1. cubic U2Hf6N7 (space group Fm-3m): r2SCAN meta-GGA atomic volume 13.1 Å³/atom
2. ZrFe6Al6 (space group Immm): r2SCAN meta-GGA formation enthalpy -0.35 eV atom⁻¹
3. monoclinic Pb2As2O7 (space group C2/m): HSE06 hybrid DFT calculated Eg (direct) 3.75 eV, calculated SOC-corrected band gap 3.44 eV, mass per unit volume 6.09 g/cm3, energy above the convex hull of competing phases 28 meV atom⁻¹ [observed: Pb2As2O7 (phase not stated): density 6.85 g/cm³ (given as specific gravity)]
4. monoclinic Lu2HgSe4 (space group P2/m): r²SCAN+rVV10 atomic volume 27.5 Å³/atom
5. NbMoF6 (space group P4/mmm): r²SCAN+U mass per unit volume 3.58 g/cm3, energy above the convex hull of competing phases 125 meV atom⁻¹, density of states at the Fermi level 0.16 per eV per atom
6. FeSi-type PtGa: r2SCAN meta-GGA formation enthalpy -0.68 eV atom⁻¹ [observed: formation enthalpy -114.6 kJ/mol, or -0.5939 eV/atom (298 K, direct synthesis calorimetry)]
7. monoclinic Au2SiS4 (space group P2/m): r²SCAN+rVV10 atomic volume 24.5 Å³/atom
8. monoclinic KNaAg2(CO3)2 (space group Cm): r2SCAN meta-GGA energy above the convex hull of competing phases 37 meV atom⁻¹